With r²SCAN, we obtain for Pd$_2$ThBaP$_2$ (P6$_3$/mmc, no. 194) a mean atomic volume of 22 Å3/atom.

Calculations on Th$_2$Sb$_3$Se (P4mm, no. 99) with PBEsol yield a ρ$_{el}$-ph (T = 300 K, lowest-resistivity direction) of 11.14 μΩ cm, a ratio of the resistivity along the least conductive direction to that along the most conductive of 33.68, a phonon contribution to the electrical resistivity at 77 K (Ziman formula) of 3.09 μΩ cm, a temperature coefficient of resistivity (TCR) due to electron-phonon scattering at 300 K of 0.35 % per K, an electron momentum relaxation time at 300 K (Drude model) of 14.3 fs and a PBEsol plasma energy of 4.56 eV.

Calculations on ZrAg$_2$Cl$_6$ (P$\bar{3}$1m, no. 162) with r²SCAN+rVV10 yield a mean atomic volume of 24 Å3/atom.

Calculations on Bi$_2$AuLa (P4/nmm, no. 129) with PBE yield a formation enthalpy of -0.7 eV/atom.

With vdW-DF-cx, we obtain for TaPbS$_2$ (P6$_3$/mmc, no. 194) a net spin moment of 0.0 μB per atom.

Calculations on TaDyPb$_2$O$_6$ (C2, no. 5) with PBEsol yield a density ρ of 9.85 g/cm³.

Calculations on GaHgBa$_4$ (P4/mmm, no. 123) with anisotropic Eliashberg theory in r²SCAN yield an anisotropic Eliashberg T$_c$ (r2SCAN) of 0.1 K.

Calculations on kolbeckite (ScPO$_4$·2H$_2$O) with r²SCAN (remark: without LO-TO splitting) yield a highest-frequency Γ mode without LO–TO splitting of 3555 cm-1.

With r²SCAN+rVV10, we obtain for Pb2GeCl6 (P212121) a formation enthalpy of -1.3 eV/atom.

With r²SCAN, we obtain for ReHgO$_4$ (P$\bar{1}$, no. 2) (window: 120 400) a position of the strongest Raman peak between 120 and 400 cm⁻¹ of 150 cm-1, a Raman efficiency of the most intense line between 120 and 400 cm⁻¹ of 399.7 10⁻⁹ per cm and steradian, a combined scattering efficiency of all Raman peaks from 120 to 400 cm⁻¹ (longitudinal optical phonons omitted) of 866.4 10⁻⁹ per cm and steradian, a Raman peak area ratio A(strongest, 120–400 cm⁻¹)/A(total above 50 cm⁻¹) for non-LO modes of 15 % and a maximum zone-center phonon frequency without the nonanalytic correction of 1003 cm-1.

With isotropic Eliashberg theory in r²SCAN, we obtain for Y2AlSi3 (Imm2) a T$_c$ obtained from the isotropic Eliashberg equations with the r²SCAN functional of 1.7 K.

With r²SCAN, of the electrons alone, at long wavelengths, we obtain for AlB$_2$P$_3$O$_{12}$ (P1, no. 1) a n of 1.469 and a birefringence of 0.040.

Calculations on AlCa (Cmcm, no. 63) with r²SCAN yield a mean imaginary relative permittivity ε″ due to interband transitions in the 800–2500 nm range of 21.2, a ⟨σ$_{abs}$⟩/V over the 700–1350 nm band for a small sphere in H₂O of 4.4 μm² per μm³ and a ⟨σ$_{abs}$⟩/V over the 400–700 nm band for a small sphere in H₂O of 29.3 μm² per μm³.

With r²SCAN, we obtain for CoTi$_2$Li (Fm$\bar{3}$m, no. 225) a mean atomic volume of 14 Å3/atom.

With r²SCAN, we obtain for AuAgS (Fddd, no. 70) a formation enthalpy of -0.1 eV/atom.

Calculations on Ti$_2$ScNaO$_6$ (Pmn2$_1$, no. 31) with HSE06 yield a formation enthalpy of -3.1 eV/atom.

Calculations on ZnMg$_2$YN$_3$ (P6$_3$/mmc, no. 194) with r²SCAN yield a density ρ of 4.51 g/cm³ and a crystal binding energy relative to isolated atoms of 4.37 eV/atom.

With r²SCAN+rVV10, we obtain for NiTiMg$_2$H$_6$ (P4/mmm, no. 123) a spectral bandwidth of optical hyperbolicity of 0.67 eV, a C* (CIE L*C*h) of 3, a L* of 67, an a* (redness/greenness) of 3, a b* of 2 and a lowest plasma energy E$_p$ over electric-field directions of 0.79 eV.

Calculations on Li$_3$Ge (P6$_3$/mmc, no. 194) with r²SCAN yield a net spin moment of 0.0 μB per atom.

With r²SCAN+rVV10, we obtain for CrSI (Pmmn, no. 59) a mean atomic volume of 26 Å3/atom.

Calculations on NiC$_2$N$_2$ (Fmm2, no. 42) with HSE06 yield a computed E$_g$^dir of 4.46 eV. As measured, NiC2N2 (I41/amd) has a band gap of 2.0 eV (powder, diffuse reflectance edge).

Calculations on Zn(HCO$_2$)$_2$ (Imm2, no. 44) with r²SCAN yield a mean atomic volume of 11 Å3/atom.

With r²SCAN, we obtain for SnBaOTe (P4/nmm, no. 129) a net spin moment of 0.0 μB per atom.

Calculations on Ta$_4$NiTe$_4$ (P4/mcc, no. 124) with r²SCAN+rVV10 yield a mean atomic volume of 29 Å3/atom.